Computed values

compound	space group	system	functional	remark	result	measured
AgBeAlTe3	P21	-	a search for surface states (r2SCAN+rVV10)	-	theoretical energy range of the band gap covered by surface states 0.05 eV; theoretical in-gap extent of occupied surface states above the bulk VBM 0.00 eV; theoretical extension of empty surface states into the gap from the conduction band edge 0.05 eV	-
Ba4TiO6	I4/mmm	-	DFT-r2SCAN	-	magnetic moment per atom 0.00 μB/atom	-
Lu3TaV7SiO24	P1	-	DFT-HSE06	the magnetic order is undecided	maximum local moment m_max 0.74 μB; saturation magnetisation μ_0M_s 0.08 T; energy change from FM to the most stable non-FM ordering -1.6 meV per magnetic atom	-
Sr3Cd2As2S2	R-3m	neutral S-site vacancy, S-rich	r2SCAN+rVV10	-	formation energy 5.34 eV	-
SrO	Pm-3m	(221) surface	DFT-r2SCAN	-	γ_surf 0.47 J/m²	-
Ti6TaRu7(12-32) slab	R-3	-	DFT-r2SCAN	-	workfunction 3.77 eV	-
Na3ErI6	C2	-	DFT-HSE06	4f levels left out	theoretical VBM–CBM gap 4.39 eV	-
Lu3CuSiS7(10-11) slab	P63	-	DFT-r2SCAN	perhaps lowered by a distortion	γ_surf 0.70 J/m²	-
TiAuB(0001) slab	P-3m1	-	DFT-r2SCAN	-	γ_surf 0.88 J/m²	-
PdInTe2	P-3m1	-	r2SCAN+rVV10	-	V/N 29.6 Å³/atom	-
epsilon-Cu3Sn(001) slab	Pmmn	-	DFT-r2SCAN	-	workfunction 4.56 eV	-
TiTa2Au2C2	R-3m	-	DFT-r2SCAN	-	magnetic moment per atom 0.00 μB/atom	-
Mn2Pd5I(001) slab	P-4m2	-	DFT-r2SCAN	-	γ_surf 0.05 J/m²	-
NaY2Al3Hf2O12	I41/acd	-	DFT-r2SCAN	-	K0 151 GPa	-
ZnAlCrSe4	Imma	-	DFT-r2SCAN	-	rigidity modulus 39 GPa; Young's modulus 101 GPa	-
ordered Fe3Ge0.5Si0.5	P-6m2	H in an interstitial position	DFT-r2SCAN	in a cell of 16 atoms	H–host binding energy for a single guest atom -0.13 eV; relaxation volume of one H interstitial 1.5 Å³	-
CuAl	P2/m	-	DFT-r2SCAN	-	ΔHf -0.19 eV atom⁻¹	CuAl (η2, C2/m): formation enthalpy = -39.9 kJ/mol
Cu2SiSe3	Cc	-	DFT-HSE06	-	theoretical VBM–CBM gap 1.42 eV	-
CuGaAl	F-43m	-	DFT-r2SCAN	-	ΔHf -0.17 eV atom⁻¹	-
RbGaGe4Se10	Pc	-	DFT-HSE06	-	theoretical VBM–CBM gap 1.68 eV	-
CdAl2Br8	Pc	-	r2SCAN+rVV10	-	mass density 3.92 g/cm3; energy above the convex hull of competing phases -3 meV/atom; cohesive energy Ec 3.07 eV atom⁻¹	-
AlRhO3	P63/mmc	(10-10) surface	DFT-r2SCAN	-	γ_surf 2.27 J/m²	-
NaBiSe2	Fd-3m	-	r2SCAN+rVV10	-	rigidity modulus 26 GPa; Young's modulus 65 GPa	-
NaCl-type MnN(100) slab	-	-	DFT-r2SCAN	-	adsorption energy of the undissociated H2O molecule with the r²SCAN meta-GGA -0.37 eV	-
Au17GaAl18S36	Amm2	-	DFT-HSE06	-	ΔHf -0.84 eV atom⁻¹	-
stishovite (SiO2)	-	-	DFT-r2SCAN	-	rigidity modulus 226 GPa; Young's modulus 546 GPa	shear modulus = 220 GPa (stishovite (rutile structure), 298 K, isotropic average), Young's modulus = 531 GPa (ultrasonic sound velocities)
Rb2MgSiTe2Se2	Fmm2	-	DFT-HSE06	-	theoretical smallest direct band-gap energy Eg,dir 2.80 eV; theoretical band gap including spin-orbit coupling 2.50 eV	-
BaNiO2	Cmcm	-	r2SCAN+U	-	mass density 6.03 g/cm3; energy above the convex hull of competing phases 22 meV/atom	-
ZnSbSe2S	P-3m1	-	r2SCAN+rVV10	-	magnetic moment per atom 0.00 μB/atom	-
Ca6La6BiGa17O6S36	P1	-	DFT-HSE06	-	ΔHf -1.57 eV atom⁻¹	-
CoN	P42/mmc	-	DFT-r2SCAN	-	ΔHf 0.37 eV atom⁻¹	-
MgZr	Pbcm	-	DFT-r2SCAN	-	magnetic moment per atom 0.00 μB/atom	-